[HSE06 hybrid DFT] orthorhombic BaIrAs2 (#63), (100) slab, t_film = 11.5 Å: electronic density of states near the Fermi level (within about 0.2 eV) = 0.333 states/eV per atom
[MACE-MPA-0+D3(BJ) (machine-learned potential)] wurtzite InP: volume per atom = 25.9 Å^3/atom; vs measured: InP (F-43m): volume = 25.41 Å³/atom (diffraction)
[r2SCAN meta-GGA] cubic ordered Mg0.5Zn0.5La (#225), (110) slab, t_film = 10.7 Å: electronic density of states near the Fermi level (within about 0.2 eV) = 0.998 states/eV per atom
[r2SCAN meta-GGA] monoclinic Zr7ScPb8 (#8): density = 9.857 g cm⁻³, nearest-neighbor distance averaged over all atoms = 2.960 Å, lattice parameter a = 11.63 Å, lattice constant b = 8.822 Å, cell parameter along the c axis = 7.689 Å, angle β between the conventional lattice vectors a and c = 90.24 degrees
[BLYP] Zn5Se3Te2 (R3m) (remark: doubtful: it includes the strain energy of another functional's geometry): ΔEf = -0.65 eV/atom
[r2SCAN meta-GGA] tetragonal Fe4Pt5 (#139), (110) slab, t_film = 17.0 Å: nearest-neighbor distance averaged over all atoms = 2.636 Å, distance between the top and bottom atomic planes of the slab = 15.24 Å, smallest interatomic separation = 2.596 Å
[HSE06 hybrid DFT] pyrite-type MgO2, (110) slab, t_film = 6.8 Å: electron affinity χ = 1.96 eV
[PET-OMAD-S (machine-learned potential)] Ti2V2AlN3 (P63/mmc): ΔEf = -1.45 eV/atom
[HSE06 hybrid DFT] hexagonal MnCoGe (#189), (10-10) slab, t_film = 15.8 Å: calculated Eg = 0.00 eV
[PET-OMat-S (machine-learned potential)] NaAgIn2Te4 (I-42m), (100) surface, 16.0 Å film: surface energy γ = 0.42 J/m²
[r2SCAN meta-GGA] trigonal Ti3Fe8Pt (#156) (remark: doubtful): electronic density of states near the Fermi level (within about 0.4 eV) = 0.745 states/eV per atom, spin polarization near EF = -35.57 %, largest atomic spin magnetic moment = 2.658 μB
[PET-OMat-S (machine-learned potential)] FeRuZn6 (Cmcm) (remark: not the ground state): volume per atom = 13.8 Å^3/atom
[PET-OMat-S (machine-learned potential)] triclinic Mg5Rh4Ga2 (#2): ΔEf = -0.51 eV/atom
[HISS] tetragonal LaRhSiN (#129), neutral lanthanum on the rhodium site, 32-atom supercell: electronic density of states near the Fermi level (within about 0.4 eV) = 0.237 states/eV per atom
[r²SCAN+SOC] r-TiAl2, zirconium on the titanium site, substituted fraction x = 1/8 (remark: doubtful: it includes the strain energy of another functional's geometry): ΔE_sub = -0.08 eV
[HSE06 hybrid DFT] tetragonal LaPt2B2C (#139), (100) slab, t_film = 3.8 Å: calculated Eg = 0.00 eV; vs measured: bulk LaPt2B2C (LuNi2B2C type, I4/mmm): band gap = 0 eV (a metal, no gap)